Compound  Symmetry  System  Functional  Remark  Result  expt.
Cs2HgCl4  No. 62  -  r²SCAN0  -  formation energy -1.71 eV per atom  -
Bi4GeTe7  No. 164  based on the r²SCAN-rVV10 crystal structure  DD-RSH-CAM  -  theoretical least direct gap 0.79 eV  band gap 0.22 eV (0 K)
spinel LiTi2O4  No. 227  -  PBE+D3  -  spin moment of Ti 0.00 μB  -
trippkeite (CuAs2O4)  -  -  LDA  -  spin moment of Cu 0.59 μB  -
C15 LuFe2  No. 227  -  revPBE+D3  -  lattice constant a 7.049 Å  a = 7.215 Å (MgCu2 type)
alpha-Sm  No. 166  -  HSE06+D3  in its own antiferromagnetic order; 4f moments left out  magnetic moment 0.00 μB per atom  -
D023 ZrAl3  -  -  revPBE  -  lattice constant a 4.035 Å; lattice constant c 17.411 Å  a = 4.01, c = 17.3 Å (D0_23)
perovskite SmScO3  -  -  HSE06+D3  of the electrons alone, at long wavelengths  refractive index 2.05; birefringence 0.0500  SmScO3 (Pnma): refractive index 2.07 (film, ellipsometry at 400 nm)
orthorhombic InVO4  -  -  rVV10, Reuss's bound, as under hydrostatic pressure  -  bulk modulus 71 GPa  bulk modulus 69 GPa (powder, synchrotron X-ray diffraction in a diamond-anvil cell)
LaB4  No. 127  -  r²SCAN+D4  -  formation energy -0.64 eV per atom  -
BaGa4Se7  No. 7  -  r²SCAN0  -  formation energy -1.13 eV per atom  -
K4Nb2S11  No. 29  -  r²SCAN0  -  lattice constant a 13.248 Å; lattice constant b 7.479 Å; lattice constant c 18.065 Å  a = 13.107, b = 7.471, c = 17.966 Å (293 K, diffraction, on the paper's own axes)